{"formula": "Cu1 O5 Pd4", "sg": "#84", "xc": "r2SCAN+U", "remark": "the magnetic order is undecided", "highest magnetic moment on any atom [μB]": 0.62, "saturation magnetisation μ_0M_s [T]": 0.09, "magnitude of the spin polarization at the Fermi level [%]": 52, "magnetic energy difference ΔE = E_other − EFM (lowest-energy other order) [meV per magnetic atom]": -1}
{"formula": "Al2 B2 Fe3", "sg": "#65", "xc": "DFT (r2SCAN)", "remark": "the magnetic order is undecided", "highest magnetic moment on any atom [μB]": 1.78, "saturation magnetisation μ_0M_s [T]": 0.00, "magnitude of the spin polarization at the Fermi level [%]": 0.00, "magnetic energy difference ΔE = E_other − EFM (lowest-energy other order) [meV per magnetic atom]": -1}
{"formula": "Li2 Ni5 O8 Ti1", "sg": "#71", "xc": "DFT (r2SCAN)", "remark": "the magnetic order is undecided", "highest magnetic moment on any atom [μB]": 1.62, "saturation magnetisation μ_0M_s [T]": 0.16, "magnetic energy difference ΔE = E_other − EFM (lowest-energy other order) [meV per magnetic atom]": -141}
{"formula": "Bi4 Ni2 O9", "sg": "#33", "xc": "r2SCAN+U", "highest magnetic moment on any atom [μB]": 1.67, "saturation magnetisation μ_0M_s [T]": 0.00, "magnetic energy difference ΔE = E_other − EFM (lowest-energy other order) [meV per magnetic atom]": -41.7}
{"formula": "Cu1 O3 Se1", "sg": "#62", "xc": "r2SCAN+U", "highest magnetic moment on any atom [μB]": 0.70, "saturation magnetisation μ_0M_s [T]": 0.00, "magnetic energy difference ΔE = E_other − EFM (lowest-energy other order) [meV per magnetic atom]": -15, "experiment": "Cu1 O3 Se1 (monoclinic, P21/c): ordered moment = 0.73 μB (for Cu, 1.5 K, neutron diffraction)"}
{"formula": "Be1 Co2 Si1", "sg": "#225", "xc": "DFT (r2SCAN)", "highest magnetic moment on any atom [μB]": 0.39, "saturation magnetisation μ_0M_s [T]": 0.00, "magnitude of the spin polarization at the Fermi level [%]": 0.00, "magnetic energy difference ΔE = E_other − EFM (lowest-energy other order) [meV per magnetic atom]": -10}
{"formula": "Sr2LaZnTe2", "sg": "P-3m1", "xc": "DFT (r2SCAN)", "highest magnetic moment on any atom [μB]": 0.17, "saturation magnetisation μ_0M_s [T]": 0.00, "magnitude of the spin polarization at the Fermi level [%]": 0.00, "magnetic energy difference ΔE = E_other − EFM (lowest-energy other order) [meV per magnetic atom]": -21}
{"formula": "Sr2V3O9", "sg": "Cc", "xc": "r2SCAN+U", "highest magnetic moment on any atom [μB]": 0.71, "saturation magnetisation μ_0M_s [T]": 0.00, "magnetic energy difference ΔE = E_other − EFM (lowest-energy other order) [meV per magnetic atom]": -4}
{"formula": "Pt1 V6 Zn1", "sg": "#200", "xc": "DFT (r2SCAN)", "highest magnetic moment on any atom [μB]": 0.65, "saturation magnetisation μ_0M_s [T]": 0.00, "magnitude of the spin polarization at the Fermi level [%]": 0.00, "magnetic energy difference ΔE = E_other − EFM (lowest-energy other order) [meV per magnetic atom]": -7}
{"formula": "Bi2 Fe1 Mn1 O6", "sg": "#1", "xc": "hybrid DFT (HSE06)", "highest magnetic moment on any atom [μB]": 3.91, "saturation magnetisation μ_0M_s [T]": 0.09, "magnetic energy difference ΔE = E_other − EFM (lowest-energy other order) [meV per magnetic atom]": -64}
{"formula": "Mg1 Mn1 O6 Te1", "sg": "#149", "xc": "hybrid DFT (HSE06)", "highest magnetic moment on any atom [μB]": 2.59, "saturation magnetisation μ_0M_s [T]": 0.00, "magnetic energy difference ΔE = E_other − EFM (lowest-energy other order) [meV per magnetic atom]": -3}
{"formula": "Cu1 Se8 Ta4", "sg": "#216", "xc": "r2SCAN+rVV10", "highest magnetic moment on any atom [μB]": 0.15, "saturation magnetisation μ_0M_s [T]": 0.04, "magnitude of the spin polarization at the Fermi level [%]": 73, "magnetic energy difference ΔE = E_other − EFM (lowest-energy other order) [meV per magnetic atom]": 6}
{"formula": "C3 Cr2 U2", "sg": "#12", "xc": "DFT (r2SCAN)", "remark": "the magnetic order is undecided", "highest magnetic moment on any atom [μB]": 0.46, "saturation magnetisation μ_0M_s [T]": 0.00, "magnitude of the spin polarization at the Fermi level [%]": 0.00, "magnetic energy difference ΔE = E_other − EFM (lowest-energy other order) [meV per magnetic atom]": -3}
{"formula": "Fe3 Pt2 Rh3", "sg": "#123", "xc": "DFT (r2SCAN)", "remark": "the magnetic order is undecided", "highest magnetic moment on any atom [μB]": 3.35, "saturation magnetisation μ_0M_s [T]": 0.00, "magnitude of the spin polarization at the Fermi level [%]": 0.00, "magnetic energy difference ΔE = E_other − EFM (lowest-energy other order) [meV per magnetic atom]": -16.9}
{"formula": "Ag2 Au1 Cr1 S4", "sg": "#55", "xc": "DFT (r2SCAN)", "highest magnetic moment on any atom [μB]": 2.74, "saturation magnetisation μ_0M_s [T]": 0.00, "magnetic energy difference ΔE = E_other − EFM (lowest-energy other order) [meV per magnetic atom]": -3}
{"formula": "Co2Cu", "sg": "Immm", "xc": "DFT (r2SCAN)", "highest magnetic moment on any atom [μB]": 1.94, "saturation magnetisation μ_0M_s [T]": 1.30, "magnitude of the spin polarization at the Fermi level [%]": 58, "magnetic energy difference ΔE = E_other − EFM (lowest-energy other order) [meV per magnetic atom]": 157}